DFT results

SrMgF4 (space group P21) | BLYP | a-axis lattice constant: 7.746 Å | cell length b: 17.180 Å | c: 7.942 Å | unit-cell angle β: 104.80 °
Sr-122 (space group I4/mmm, no. 139) | RPBE (remark: without LO-TO splitting) | highest phonon wavenumber at q = 0 (without LO–TO splitting): 257 1/cm; vs measured: highest zone-centre phonon 264 cm⁻¹ (tetragonal ThCr2Si2 type, 300 K, polarized Raman scattering)
CrNaSi2O6 (space group C2/c, no. 15) | BLYP | a-axis lattice constant: 9.806 Å | cell length b: 8.866 Å | c: 5.382 Å | unit-cell angle β: 108.13 °; vs measured: a = 9.567, b = 8.695, c = 5.263 Å (10 K, neutron powder diffraction, on the paper's own axes)
zinc gallate spinel, at the r2SCAN geometry | G₀W₀@r2SCAN | theoretical E_gap: 5.0 eV
Rb4GeP4S12 (space group C2/c, no. 15) | DFT-LDA | enthalpy of formation: -0.7 eV atom⁻¹
Ba2HgS5 (space group Pnma) | PBE0 | volume: 28 Å³/atom; vs measured: volume 27.67 Å³/atom (293 K, diffraction)
K2Mn(SO4)2·2H2O (space group P-1) | SCAN | a-axis lattice constant: 6.504 Å | cell length b: 7.263 Å | c: 10.639 Å | unit-cell parameter α: 72.66 ° | unit-cell angle β: 74.10 ° | γ: 69.93 °
ZnBr2 (space group I41/acd) | LAK | a-axis lattice constant: 11.399 Å | c: 22.155 Å; vs measured: a = 11.434, c = 21.8 Å
filled skutterudite Fe4LaSb12 | LAK | a-axis lattice constant: 9.514 Å; vs measured: a = 9.139 Å (filled skutterudite)
NaCl-type rubidium bromide | r2SCAN0 | highest Γ-point phonon frequency including LO-TO splitting: 126 1/cm | LO phonon frequency at Γ: 126 1/cm; vs measured: zone-centre LO phonon 127 cm⁻¹ (infrared reflectivity oscillator fit)
thallium selenate (space group Pnma, no. 62) | r2SCAN+rVV10 | energy required to separate the solid into free neutral atoms: 3.62 eV atom⁻¹
Ni3Sn-type InSc3 | optB86b-vdW | volume: 23 Å³/atom; vs measured: volume 23.13 Å³/atom (diffraction)